DFT results

[RPA@r²SCAN] Y2ScAlN4 (space group #25): formation energy = -1.66 eV/atom
[MACE-MPA-0 (machine-learned potential)] PuOI (space group #129) (remark: doubtful: it includes the strain energy of another functional's geometry): formation energy = -2.51 eV/atom
[r²SCAN] BaNaBiS3 (space group #11): formation energy = -1.27 eV/atom
[MACE-MPA-0 (machine-learned potential)] MgZrO3 (space group R-3c): formation energy = -3.12 eV/atom
[HSE] dipalladium silicide (Pd2Si) (space group #189) (remark: doubtful: it includes the strain energy of another functional's geometry): formation energy = -0.87 eV/atom; vs experimental value: formation enthalpy -240.2 kJ/mol
[r²SCAN] rutile GeO2 (space group P42/mnm) (remark: doubtful: two programs disagree under PBEsol): formation energy = -1.82 eV/atom; vs experimental value: formation enthalpy -580.1 kJ/mol (298.15 K)
[PET-OMAD-S+D3(BJ) (machine-learned potential)] Hf2N2BrI (space group #25): formation energy = -1.81 eV/atom
[SCAN] Sr2HfBiO6 (space group #14) (remark: doubtful: it includes the strain energy of another functional's geometry): formation energy = -2.81 eV/atom
[PET-OMat-S+D3(BJ) (machine-learned potential)] Pb2Hg3Te5 (space group #119): formation energy = -0.07 eV/atom
[DFT-LDA] Hf2TeOH2Br2 (space group #6) (remark: doubtful: it includes the strain energy of another functional's geometry): formation energy = -1.58 eV/atom
[PET-OMat-S (machine-learned potential)] Au2Bi3 (space group #194): formation energy = -0.04 eV/atom
[GGA-PBEsol] ZrNbSi2Bi2 (space group P4mm): formation energy = -0.39 eV/atom
[r²SCAN-L] ZnTaVO6 (space group #8): formation energy = -2.46 eV/atom
[RPA@r²SCAN] Mn5Ni (space group #189): formation energy = 0.00 eV/atom
[r²SCAN] Co3Sn4 (space group #12), spins ferromagnetic (remark: doubtful: it includes the strain energy of another functional's geometry): formation energy = 0.08 eV/atom
[N12] carborundum (SiC) (space group #194) (remark: doubtful: it includes the strain energy of another functional's geometry): formation energy = 0.27 eV/atom; vs experimental value: SiC (cubic, beta, F-43m): formation enthalpy -65.3 kJ/mol, or -0.338 eV/atom (298.15 K)
[r²SCAN] Ca2Ag8BiSb (space group P-4m2): formation energy = -0.23 eV/atom
[r²SCAN] HfTiCo2B6 (space group #12): formation energy = -0.70 eV/atom
[GGA-PBEsol] LaAu2ScO4 (space group #12): formation energy = -2.20 eV/atom
[DFT-LDA] tantalum(IV) telluride (TaTe2) (space group #194) (remark: doubtful: it includes the strain energy of another functional's geometry): formation energy = -0.33 eV/atom
[MACE-MPA-0 (machine-learned potential)] Na2LiMnH6 (space group P-3m1): formation energy = -0.22 eV/atom
[MACE-MPA-0 (machine-learned potential)] Pb4SiC3 (space group P-6m2) (remark: doubtful: it includes the strain energy of another functional's geometry): formation energy = 1.73 eV/atom
[PET-MAD-S 1.6 (machine-learned potential)] InGaAsSb (space group #123): formation energy = 0.01 eV/atom
[vdW-DF-C09] Ge3Se2S (space group #38) (remark: doubtful: it includes the strain energy of another functional's geometry): formation energy = -0.28 eV/atom